Task: estimate the DFT-r2SCAN result for Cr2BaS5(110) surface [Fd-3m].
Answer: surface energy σ 0.32 J/m^2

Task: estimate the HSEsol result for Bi4Ni3Th3 [I-43d].
Answer: V/N 22.6 A^3/atom

Task: estimate the a Pourbaix diagram (r2SCAN, with tabulated energies of ions and oxides) result for cobalt diarsenide [Pa-3].
Answer: maximum percentage of non-O, non-H atoms lost to dissolution or gas evolution at pH 0 from −0.2 to 0.2 V 100 %, Pilling–Bedworth ratio for the O-containing solids formed at the material's least stable point from −0.2 to 0.2 V at pH 0 0.00 and highest energy above the Pourbaix hull at pH 0 for potentials from −0.2 to 0.2 V 0.66 eV per atom

Task: estimate the r2SCAN+U result for nickel ferrite [Pma2].
Answer: mass per unit volume 5.30 g/cc and energy above the convex hull of competing phases 20 meV atom⁻¹
As measured, NiFe2O4 (inverse spinel, Fd-3m) has a density of 5.33 g/cm³ (powder).

Task: estimate the DFT-r2SCAN result for TcLaNa13KSi4O20 [P1].
Answer: V/N 13.4 A^3/atom

Task: estimate the DFT-r2SCAN result for Ti2W13Mn [R-3m].
Answer: elastic shear modulus 125 GPa and Young's modulus 322 GPa

Task: estimate the PET-OMat, harmonic, on a structure that the potential relaxed and DFT didn't result for Pd3NdH4 [Imm2].
Answer: minimum optical mode frequency at Γ from a machine-learning force field (MLFF, imaginary modes negative) 40 cm⁻¹, maximum phonon frequency at Γ from a machine-learned interatomic potential (no NAC) 1231 cm⁻¹, minimum phonon frequency over cell-doubling q-points with a machine-learned interatomic potential (negative values denote imaginary frequencies) 17 cm⁻¹, imaginary soft-mode frequency from an ML potential (most negative value, 0 if none) 0 cm⁻¹, phonon ω_max (MLIP) 1249 cm⁻¹ and MLIP-predicted mean phonon wavenumber 483 cm⁻¹

Task: estimate the r2SCAN+rVV10 result for CaGeBi2 [I-42d].
Answer: magnetic moment per atom 0.00 μB/atom

Task: estimate the r2SCAN+U+rVV10 result for NbNiF8 [P2_1].
Answer: mass per unit volume 3.98 g/cc and energy above the convex hull of competing phases 18 meV atom⁻¹

Q: What does DFT-r2SCAN give for Cs7CNBr6 [Cm]?
A: The elastic shear modulus is 9 GPa and the Young's modulus is 22 GPa.

Task: estimate the r2SCAN+rVV10 result for Hf2CoSe6 [P-3m1].
Answer: V/N 23.0 A^3/atom

Q: What does DFT-HSE06 give for ReSnCl6 [P-31c]?
A: The calculated electronic band gap is 2.16 eV.